DFT results

Task: estimate the DFT (PBEsol) result for Sr2PtH4 in I4/mmm, #139.
Answer: bulk modulus B_0 48 GPa

Task: estimate the PET-OMat-S (machine-learned potential) result for Ag2Zn3Ga3 in R32.
Answer: bulk modulus B_0 67 GPa

Task: estimate the rev-vdW-DF2 result for RhSeBr in P3m1, #156.
Answer: bulk modulus B_0 36 GPa

Task: estimate the PET-OMat-S (machine-learned potential) result for LaPt4Ag in F-43m, #216.
Answer: bulk modulus B_0 148 GPa

Task: estimate the DFT (PBEsol) result for HfAuCuIn in F-43m, #216.
Answer: bulk modulus B_0 144 GPa

Task: estimate the SevenNet-0 (machine-learned potential) result for Ti2GeSiO8 in I-4, #82.
Answer: bulk modulus B_0 198 GPa

Q: What does r2SCAN+rVV10 give for PbSe in P63mc, #186?
A: The bulk modulus B_0 is 24 GPa.
In the lab, PbSe (cubic, Fm-3m) shows a bulk modulus of 47.7 GPa (from elastic constants).

Q: What does PET-OMat-S (machine-learned potential) give for La2Pd4Pt2In in C2/m?
A: The bulk modulus B_0 is 110 GPa.

Q: What does DFT-LDA give for Ni2GeS4 in Fd-3m?
A: The bulk modulus B_0 is 107 GPa.

Q: What does PET-OMat-S+D3(BJ) (machine-learned potential) give for RuO4 in I-42m, #121?
A: The bulk modulus B_0 is 12 GPa.

Q: What does rev-vdW-DF2 give for GeSe2 in P41212?
A: The bulk modulus B_0 is 22 GPa.

Q: What does HISS give for Sc6C in P-31m, #162?
A: The bulk modulus B_0 is 59 GPa.

Task: estimate the MACE-MPA-0 (machine-learned potential) result for Ba2In2P2O in I4/mmm, #139.
Answer: bulk modulus B_0 53 GPa

Task: estimate the SevenNet-0 (machine-learned potential) result for W4AuGeC2 in P-6m2, #187.
Answer: bulk modulus B_0 211 GPa

Task: estimate the MACE-MPA-0 (machine-learned potential) result for NbWMn4 in P-3m1, #164.
Answer: bulk modulus B_0 210 GPa

Q: What does DFT (PBEsol) give for NaAlSiSe4 in I-4, #82?
A: The bulk modulus B_0 is 23 GPa.

Task: estimate the MACE-MPA-0 (machine-learned potential) result for HfFe4Zn2Ge in P4/mmm, #123.
Answer: bulk modulus B_0 137 GPa

Task: estimate the PET-MAD-S 1.6 (machine-learned potential) result for La2Au6Si in P-3m1, #164.
Answer: bulk modulus B_0 96 GPa

Q: What does PET-OMAD-S (machine-learned potential) give for Hg3SeTe2 in C2?
A: The bulk modulus B_0 is 26 GPa.

Q: What does PET-OMat-S (machine-learned potential) give for Ru3CoCu6Al2 in Cm, #8?
A: The bulk modulus B_0 is 169 GPa.

Task: estimate the DFT (r2SCAN) result for Ti2CoAl5 in C2/m, #12.
Answer: bulk modulus B_0 125 GPa

Q: What does MACE-MPA-0 (machine-learned potential) give for MgCdNi4Ga2 in Cmmm, #65?
A: The bulk modulus B_0 is 126 GPa.

Task: estimate the GFN1-xTB (tight binding) result for Ga4Al3As7 in R3, #146.
Answer: bulk modulus B_0 61 GPa

Q: What does PET-OMat-S (machine-learned potential) give for In3Al2P5 in R3m, #160?
A: The bulk modulus B_0 is 67 GPa.

Q: What does SevenNet-l3i5 (machine-learned potential) give for W8SiC3 in R-3m?
A: The bulk modulus B_0 is 289 GPa.

Q: What does DFT (PBEsol) give for HfTi2Ga4 in Immm, #71?
A: The bulk modulus B_0 is 126 GPa.

Task: estimate the hybrid DFT (HSE06) result for FeRh2Ga3 in P4/mmm, #123.
Answer: bulk modulus B_0 212 GPa

Q: What does rev-vdW-DF2 give for SnSe in P63/mmc, #194?
A: The bulk modulus B_0 is 46 GPa.
In experiments on SnSe (alpha-SnSe, GeS type, orthorhombic Pnma), the bulk modulus is 31.1 GPa (synchrotron powder XRD in DAC).

Q: What does Stillinger-Weber (force field) give for Zn7Se6Te in R3m, #160?
A: The bulk modulus B_0 is 72 GPa.

Task: estimate the DFT (r2SCAN) result for La2PdAl in P4/mmm, #123 (remark: doubtful: it relaxed to a cell whose proportions differ from the given one's by over 8%).
Answer: bulk modulus B_0 50 GPa

Q: What does PET-OMat-S (machine-learned potential) give for pyrite-type NiP2?
A: The bulk modulus B_0 is 142 GPa.

Q: What does PET-OMat-S (machine-learned potential) give for MoP in P63/mmc, #194?
A: The bulk modulus B_0 is 196 GPa.
As measured, MoP (WC-type hexagonal, P-6m2) has a bulk modulus of 213 GPa (powder, 300 K, high-pressure synchrotron XRD).